| Compound | Space group | Case | expt. | Method | Remark | Result |
|---|---|---|---|---|---|---|
| AgLa2Y | P4/mmm | - | - | HSE06 | doubtful | ⟨vF⟩ 3.109 10⁵ m/s |
| cubic ScNiAs | F-43m | on the lattice of ScPdAs | - | PBEsol | - | magnetization M 0.0 Bohr magnetons per atom |
| NaCl-type CaSe | - | - | bulk modulus 49 GPa (rock-salt) | r²SCAN | - | bulk modulus B0 52 GPa |
| tetragonal Al8NP7 | P-4m2 | - | - | PET-MAD-S 1.6 (machine-learned potential) | - | ΔHf -0.8 eV per atom |
| tetragonal rutile SnO2 | - | +1.5% biaxial strain in the (100) plane | - | rigid-ion Morse (force field) | - | strain energy Es 5.309 meV atom⁻¹; average in-plane normal stress (+ tensile, − compressive) 4.676 GPa |
| tetragonal Cu2HgPbS4 | I-42m | - | - | r²SCAN | - | atomic volume 22 A^3/atom |
| orthorhombic MgScPt | Cmcm | - | - | BEEF-vdW | - | Debye characteristic temperature from elastic data 274.9 K |
| 1T-HfS2 | P-3m1 | - | - | vdW-DF3-opt1 | - | atomic volume 22 A^3/atom |
| CsRbLi2Zn2O4 | C222 | +2% uniaxial strain along [001], other dimensions held | - | HSE06 | - | calculated band-gap energy 3.9 eV |
| orthorhombic Ca2Ag3Au3Ga4 | Imm2 | - | - | rVV10 | - | N(E) within ~0.4 eV of EF 0.352 states/eV per atom |
| tetragonal HgCd3Te4 | I-42m | - | - | r²SCAN | - | ΔHf -0.5 eV per atom |
| Hf2N2Se | P-3m1 | - | - | RPA@r2SCAN | - | ΔHf -1.8 eV per atom |
| hexacelsian (BaAl2Si2O8) | P-3 | - | BaAl2Si2O8 (P21/c): volume 14.31 Å³/atom (diffraction) | PET-OMAD-S (machine-learned potential) | - | atomic volume 15 A^3/atom |
| ScO2 | P-1 | - | - | HSE06 | doubtful: the cell isn't fully relaxed | N(E) within ~0.2 eV of EF 0.104 states/eV per atom |
| Au8SeF6 | R-3 | - | - | PBEsol | - | N(E) within ~0.4 eV of EF 0.324 states/eV per atom; elastic stiffness constant C11 67.26 GPa; elastic stiffness constant C12 64.54 GPa; elastic stiffness constant C13 83.75 GPa; elastic stiffness constant C33 133.4 GPa; elastic stiffness constant C44 11.09 GPa |
| ZnRh2Pt | I4/mmm | - | - | PBEsol | - | elastic stiffness constant C33 330.9 GPa; elastic stiffness constant C44 140.4 GPa; unscreened plasma energy averaged over polarisation directions 3.088 eV; in-plane Drude plasma frequency 3.126 eV; bare c-axis plasma frequency ωp,c 3.010 eV; ⟨ρλ⟩ (orientational average) 14.60 10⁻¹⁶ Ω m² |